[rSCAN] Mo2Ru2CoIrSi6 in Fmm2, #42: mean density of states in a window of roughly ±0.4 eV centred on E_F = 0.425 states/eV per atom
[DFT-r2SCAN] Mg3Hg2ZnSe6 in P3m1: electron band mass = 0.10 mₑ
[DFT-r2SCAN] cubic BP, -2% uniaxial strain along [110]: calculated electronic band gap = 1.20 eV; vs measured: unstrained BP (F-43m): band gap = 2.2 eV (powder, optical spectroscopy)
[HSE06+D3] RhClI2 in C2/m, #12: V/N = 30.4 Å^3/atom